Al2 Fe1 La3 O9 (space group P-3m1) / GGA-PBE / maximum local spin moment: 3.956 μB
Al2 O6 Sr1 Ti1 (space group P4/mmm) / HSE03 / computed minimum direct band gap: 1.500 eV
1T-palladium ditelluride, -2% biaxial strain in the (0001) plane / PET-OMAD-S (machine-learned potential) / volume per atom: 23.4 Å^3/atom; vs lab value: unstrained PdTe2 (P-3m1): volume = 23.90 Å³/atom (113 K, diffraction)
B1 Co2 Cr4 (space group Fd-3m) / GGA-PBE / volume per atom: 10.8 Å^3/atom
Au5 Ga1 (space group R32), -1% biaxial strain in the (11-20) plane / GGA-PBEsol (remark: doubtful) / ΔE vs. the undeformed cell: 0.782 meV atom⁻¹
Ag3 Ni2 Sr1 (space group P6/mmm) / GGA-PBEsol / heat of formation: 0.01 eV per atom
Y2GeSiO7 (space group C2/m), C2/m order with 100% unlike pairs / HSE06@PBE / computed band gap: 6.30 eV
Ag2 Li1 (space group Fd-3m), +2% biaxial strain in the (001) plane, other dimensions held / AM05 / computed band gap: 0.00 eV
Al1 Mo6 Pt1 (space group P-4m2), +3% uniaxial strain along [100] / EAM (force field) / ΔE vs. the undeformed cell: 14.48 meV atom⁻¹ / uniaxial normal stress (compression negative): 9.484 GPa
Zn2PCl (space group P-4m2), on the lattice of Ni2PCl / GGA-PBE / computed band gap: 0.00 eV
Mg3 S1 Se5 Zn3 (space group P3m1) / HSE / computed minimum direct band gap: 2.911 eV
Al1 As3 Ga2 (space group Cm) / HSE06@PBE / computed band gap: 1.57 eV
Ge2 Si1 Sn3 (space group Imm2), +1% biaxial strain in the (001) plane / GGA-PBEsol / a: 4.309 Å / lattice parameter b: 4.335 Å / c: 18.13 Å / ρ<sub>calc</sub>: 5.193 g/cc / mean nearest-neighbor separation: 2.596 Å / shortest Si–neighbor distance in the first coordination shell: 2.506 Å
Mo2 S3 Se1, two-dimensional structure / GGA-PBEsol (remark: doubtful) / electron affinity: 3.88 eV
Ge2 Ni3 Pd1 Si2 (space group Pm), -3% uniaxial strain along [100] / GGA-PBE / maximum first-shell Ni–neighbour separation r<sub>max</sub>: 2.861 Å / average strain perpendicular to the loading direction: 1.078 %
K2 Nb1 O6 Ta1 (space group P4/mmm) / WC (remark: doubtful) / hole effective mass m<sub>h</sub>* harmonically averaged over directions: 1.441 m_e